Computed values

NiAs-type ScTe(10-12) surface
functional: GGA-PBEsol
vacuum work function: 3.32 eV

Co4OsAl [C2/m], (11-2) surface
functional: r²SCAN
vacuum work function: 4.90 eV

NbMn(211) surface [Pm-3m], non-spin-polarized
functional: r²SCAN
vacuum work function: 3.66 eV

YIrCd2(112) surface [Cmcm]
functional: r²SCAN
vacuum work function: 3.84 eV

Sc4Se2S3(001) surface [C2/m]
functional: r²SCAN
vacuum work function: 4.34 eV

ScVB4 [P6/mmm], (10-13) surface
functional: r²SCAN
vacuum work function: 3.97 eV

SrPd3Cu2(30-31) surface [P6/mmm]
functional: r2SCAN+rVV10
vacuum work function: 3.94 eV

Sr2CuN2 [I4/mmm], (211) surface
functional: r2SCAN+rVV10
vacuum work function: 2.40 eV

La2Rh2In(010) surface [C2/c]
functional: r²SCAN
vacuum work function: 3.13 eV

Ti5ON4(001) surface [Immm]
functional: r²SCAN
vacuum work function: 2.23 eV

Mg2HfIn3 [Cmmm], (010) surface
functional: r²SCAN
vacuum work function: 3.99 eV

DyCoCd [Cmcm], (150) surface
functional: r²SCAN
vacuum work function: 3.66 eV

Pd2AuTe6(11-20) surface [P-31m]
functional: optB86b-vdW
vacuum work function: 4.77 eV

La6CoPb2 [Fm-3m], (110) surface, no spin
functional: r²SCAN
vacuum work function: 2.33 eV

La3InTe2(105) surface [Immm]
functional: r²SCAN
vacuum work function: 3.20 eV

NiV2Se4(0001) surface [P-3m1]
functional: r2SCAN+rVV10
vacuum work function: 5.71 eV

2H-TaS2(10-12) surface [P63/mmc]
functional: r2SCAN+rVV10
vacuum work function: 5.67 eV
measured: TaS2 (P63/mmc): work function 5.6 eV

CaZnGe(10-14) surface [P63/mmc]
functional: r²SCAN
vacuum work function: 3.81 eV

Y3Cu2(101) surface [Cmmm]
functional: r²SCAN
vacuum work function: 3.33 eV

Hf2Cr2C3(101) surface [C2/m]
functional: r²SCAN
vacuum work function: 3.78 eV

Zr2AlGe(110) surface [Amm2]
functional: r²SCAN
vacuum work function: 4.26 eV

ScPt6Sb(001) surface [P4/mmm]
functional: r2SCAN+rVV10
vacuum work function: 4.45 eV

Ru3Ir5 [I-4m2], (114) surface
functional: r²SCAN
vacuum work function: 5.30 eV

FeAu [P4/mmm], (201) surface
functional: r²SCAN
vacuum work function: 4.64 eV